DFT results

SCAN gives Si an atomic volume of 20.1 Å³ per atom. Experimentally, Si (Fd-3m) has a volume of 20.02 Å³/atom (diffraction).
GW (G0W0@PBE) gives ordered MgBr1.5I0.5 (P3m1, no. 156) (+3% axial strain in the [11-20] direction) a calculated band-gap energy of 4.66 eV.
DFT-PBEsol gives Hf4VC5 (I4/mmm, no. 139) a formation energy of -0.84 eV/atom.
DFT-PBEsol predicts that Ba2TiRuO6 (Fm-3m, no. 225) has an elastic stiffness c44 of 105.2 GPa, a maximum site-projected spin moment of 1.020 Bohr magnetons, a VRH Poisson's ratio of 0.260, a longitudinal wave velocity of the polycrystalline aggregate of 6.872 km/s, a S-wave velocity of the polycrystalline material of 3.911 km/s and a Debye temperature (elastic) of 557.7 K.
MACE-MPA-0 (machine-learned potential) gives β-GaN (biaxial ε∥ = +1.5%, (001) plane) an elastic strain energy of 3.473 meV atom⁻¹ and an average in-plane normal stress (+ tensile, − compressive) of 3.175 GPa.
DFT-PBEsol gives ordered HgS0.5Se0.5 (P-4m2, no. 115) (keeping the Cd2SSe lattice) (remark: doubtful: the k-mesh, or the interpolation on it, may be too coarse) an arithmetic mean of the Voigt and Reuss shear moduli of 13.17 GPa, a VRH-averaged elastic modulus E of 37.41 GPa, an elastic stiffness c33 of 86.93 GPa, an elastic stiffness c44 of 21.54 GPa, a S-wave velocity of the polycrystalline material of 1.271 km/s and a Debye temperature (elastic) of 144.8 K.
DFT-PBE gives TaMo2Co8Ni (Pmm2, no. 25) a net magnetic moment μ of 0.20 μB/atom.
DFT-PBEsol predicts that PbSiC2 (P3m1, no. 156) has a formation energy of 0.84 eV/atom.